Simulation summary

DFT-PBEsol run on L12 LuAl3 in Pm-3m finished: density of states within about 0.2 eV of the Fermi level = 0.343 states/eV per atom
DFT-r2SCAN run on Pb3HfSn2O9 in Cmmm finished: energy of formation = -2.01 eV per atom
DFT-PBEsol run on tetragonal RePt2Ni in P4/mmm finished: density of states within about 0.2 eV of the Fermi level = 1.479 states/eV per atom, shear modulus (Hill average) = 108.8 GPa, Young's modulus (Hill average) = 292.1 GPa, elastic constant C11 = 399.7 GPa, elastic constant C12 = 277.4 GPa, elastic constant C13 = 243.2 GPa
DFT-PBE run on monoclinic SnSi2Ge3 in Cc finished: hole mass (harmonic mean over directions) = 0.076 m_e, energy relative to the Imm2 order = -2.841 meV/atom
PBE0@PBE run on rutile GeO2, uniaxially strained by -2.4% along [001] finished: calculated band gap = 4.46 eV [observed: unstrained GeO2 (rutile, P42/mnm): band gap = 4.68 eV (10 K, optical absorption)]
PBE+D3 run on tetragonal Ga3AsSb2 in I-4m2 finished: bulk modulus = 53 GPa
DFT-PBE run on CdSiSeTe2, two-dimensional crystal, uniaxially strained in-plane by -1%, normal to a shortest lattice vector finished: energy relative to the unstrained cell = 0.201 meV/atom, uniaxial stress, positive in tension = -0.412 N/m
PET-MAD-S 1.6 (machine-learned potential) run on monoclinic HgAlW2O8 in C2/c finished: bulk modulus = 82 GPa
DFT-PBE run on MoW3Te8, sheet finished: electron affinity = 3.52 eV
GW (G0W0 from PBE) run on orthorhombic KMgHBr2 in Pmmm, constrained to the RbMgHBr2 lattice finished: calculated band gap = 6.22 eV
DFT-PBEsol run on BaCa2Ti3O9 in Cmmm finished: hole mass (harmonic mean over directions) = 1.121 m_e
DFT-PBE run on trigonal NbMoN2 in P-3m1, (0001) biaxial strain, ε = +1% finished: density of states within about 0.2 eV of the Fermi level = 0.406 states/eV per atom, mean Fermi velocity = 5.775 10⁵ m/s